With DFT (r2SCAN), we obtain for BaPtO3 [P63mc] an atomic volume of 15.7 Å3/atom.

With HSE12s, we obtain for Ir2 Zn1 Zr1 [P4/mmm] a density of states within about 0.2 eV of the Fermi energy of 0.156 states/eV per atom, a ⟨v_F⟩ of 5.631 10⁵ m/s, a polycrystalline shear modulus in the Voigt-Reuss-Hill approximation of 87.77 GPa, a Hill-averaged Young's modulus of 232.8 GPa, an elastic modulus C11 of 302.9 GPa and an elastic modulus C12 of 157.4 GPa.

Calculations on Ag2 O3 Si1 [P2₁/c] with DFT (r2SCAN) yield a softest optical mode frequency at q = 0 (negative if unstable) of 24.16 1/cm.

With DFT (r2SCAN), we obtain for Mg2Rh4AlSi [P4/mmm] a ρ(300 K) of 3.4 uOhm cm.

With PET-MAD-S 1.6 (machine-learned potential), we obtain for CuF3 [P6322] (-3% biaxial strain in the (10-10) plane) an atomic volume of 10.3 Å3/atom.

With hybrid DFT (HSE06), we obtain for Al3 Ga1 N3 P1 [Cm] ((010) plane strained biaxially by -1.5%) an atomic volume of 12.6 Å3/atom.

Calculations on Al1 Na1 Te2 [I4/mcm] with DFT-PBEsol (remark: doubtful) yield an average high-frequency dielectric constant of 8.034 and a zero-frequency electronic refractive index (directional average) of 2.834.

Calculations on Ag1 Sb3 [P4/mmm] (at the lattice parameters of AgIn₃) with PBEsol+D3(BJ) yield a density of states within about 0.2 eV of the Fermi energy of 0.516 states/eV per atom and a ⟨v_F⟩ of 8.800 10⁵ m/s.

Calculations on Ti2WPt [Fm-3m] with DFT-PBEsol yield an atomic volume of 15.1 Å3/atom.

With WC, we obtain for Cd2TlPN4 [Pmn21] (remark: doubtful: it includes the strain energy of another functional's geometry) a ΔH_f of 0.09 eV/atom.

Calculations on Au5 Ta1 [Amm2] with PET-OMat-S (machine-learned potential) yield an atomic volume of 17.7 Å3/atom.

In experiments on unstrained SiC (27-layer polytype, R3m), the volume is 10.34 Å³/atom (diffraction). With MACE-MPA-0 (machine-learned potential), we obtain for 27R-SiC ([11̄00] axis strained uniaxially by -1.5%) an atomic volume of 10.5 Å3/atom.

With DFT-PBEsol, we obtain for C1 Ge3 Si6 Sn2 [C2] ((001) plane strained biaxially by +0.8%) (remark: without LO-TO splitting) a highest Γ-point phonon frequency of 646 1/cm.

Calculations on CsHF [C2/m] (-0.75% uniaxial strain along [100]) with DFT-PBEsol yield a theoretical E_g^dir of 5.646 eV.

Calculations on O6 Os1 Ru1 Sr1 [P312] with MACE-MPA-0 (machine-learned potential) yield a softest optical mode frequency at q = 0 (negative if unstable) of 95.55 1/cm.

Calculations on ordered AlP₀.₆As₀.₄ [Imm2] (pressure: 1 GPa) with PBEsol+D3 yield an atomic volume of 20.9 Å3/atom.